{"compound": "AlBaSc", "space_group": "#129", "system": "keeping the BaScSn lattice", "method": "HISS", "calculated band gap [eV]": 0.00}
{"compound": "Ba2In3Zn", "space_group": "#8", "system": "keeping the Ba2MgIn3 lattice", "method": "HISS+SOC", "calculated band gap [eV]": 0.00}
{"compound": "Rb2Cu2TeSe", "space_group": "Amm2", "method": "DFT (LDA)", "calculated band gap [eV]": 1.28}
{"compound": "Ba2SrO3", "space_group": "Cmcm", "method": "DFT-HSE06", "calculated band gap [eV]": 4.01}
{"compound": "GeSi3O8", "space_group": "P-4", "method": "DFT-HSE06", "calculated band gap [eV]": 7.13}
{"compound": "As2Ba3N8O6P4", "space_group": "#2", "system": "+2.4% [001] uniaxial strain", "method": "DFT-r2SCAN", "calculated band gap [eV]": 4.21}
{"compound": "iridium (Ir)", "space_group": "#166", "method": "DFT-PBEsol", "calculated band gap [eV]": 0.00, "measured": "Ir (fcc, Fm-3m): band gap 0 eV (a metal, no gap)"}
{"compound": "ordered Ge0.75Si0.25O2", "space_group": "#65", "method": "DD-RSH-CAM", "calculated band gap [eV]": 6.28}
{"compound": "GaInS3", "space_group": "#36", "method": "PBE0-1/3", "calculated band gap [eV]": 4.05, "measured": "GaInS3 (P61): band gap 2.73 eV (imaging spectroscopic ellipsometry)"}
{"compound": "MgNi2Zr", "space_group": "#38", "method": "HSEsol+SOC", "calculated band gap [eV]": 0.00}
{"compound": "scandium oxide (Sc2O3)", "space_group": "#71", "system": "keeping the Ti2O3 lattice", "method": "DFT-HSE06", "calculated band gap [eV]": 4.84, "measured": "unstrained Sc2O3 (cubic, Ia-3): band gap 6.0 eV"}
{"compound": "Br4InK3", "space_group": "#139", "system": "(001)-plane biaxial strain: +1.2%", "method": "evGW@r2SCAN", "calculated band gap [eV]": 4.86}